First-principles data

r2SCAN meta-GGA gives PbO2 (Pa-3, cubic) a calculated band gap E_g of 1.38 eV. When PbO2 (β, P42/mnm) is measured, the optical gap is 1.7 eV.
r2SCAN meta-GGA predicts that PtSi2 (Pa-3, cubic) has a calculated band gap E_g of 0.00 eV.
r2SCAN+rVV10 predicts that InMo2O4 (P-1, triclinic) has a calculated band gap E_g of 0.14 eV.
DD-r2SCANH with spin-orbit coupling predicts that orthorhombic LaTaO4 has a calculated band gap E_g of 5.65 eV.
DD-r2SCANH with spin-orbit coupling predicts that K2ZrO3 (Pnma, orthorhombic) has a calculated band gap E_g of 7.07 eV.
r2SCAN meta-GGA predicts that Ba3Be2ZnSi3 (P-62m, hexagonal) has a calculated band gap E_g of 0.00 eV.
HSE06+D3 gives Pb2MoO5 (Cc, monoclinic) a calculated band gap E_g of 3.11 eV. Measurements on Pb2MoO5 (C2/m) find a band gap of 4.25 eV (single crystal, optical absorption edge).
r2SCAN meta-GGA predicts that SrS2O7 (Pa-3, cubic) has a calculated band gap E_g of 6.19 eV.
HSE06 hybrid DFT gives Si3O6S (P1) a calculated band gap E_g of 3.45 eV.
r2SCAN meta-GGA predicts that SrRhGaGe (Pnma, orthorhombic) (spin-restricted) has a calculated band gap E_g of 0.00 eV.
HSE06 hybrid DFT gives K2La2Zr3O10 (P21/c, monoclinic) a calculated band gap E_g of 5.26 eV.
HSE06 hybrid DFT predicts that Ge5Si (Cmc21, orthorhombic) has a calculated band gap E_g of 0.62 eV.
HSE06 hybrid DFT predicts that Li5Mo7N12 (C2/m, monoclinic) has a calculated band gap E_g of 0.00 eV.
r2SCAN+rVV10 predicts that Na3CoPt2Sn3 (P-62m, hexagonal) has a calculated band gap E_g of 0.00 eV.
r2SCANh predicts that zinc-blende GaAs (F-43m) has a calculated band gap E_g of 1.49 eV. As measured, it has a band gap of 1.4 eV (300 K).
r2SCAN+rVV10 predicts that KTeO3 (Fm-3m, cubic) has a calculated band gap E_g of 0.12 eV.